First-principles data

formula & space group & functional & electronic permittivity & lowest optical vibration at Γ [cm⁻¹] & highest vibration at Γ, with the longitudinal shift [cm⁻¹] & expt. \\
\hline
AlInO3 & P6_3/mmc, hexagonal & HSEsol & 3.50 & 97 & 804 & - \\
Zn3TeSe2 & Cc, monoclinic & r²SCANh & 6.56 & 51 & 241 & - \\
cristobalite-type boron phosphate & - & r²SCAN0 & 2.42 & 241 & 1323 & electronic permittivity 2.7 (tetragonal I-4, single crystal, in the basal plane, 300 K, FTIR reflectivity) \\
pyrochlore yttrium hafnate & Fd-3m, cubic & r²SCAN0 & 3.80 & 57 & 824 & - \\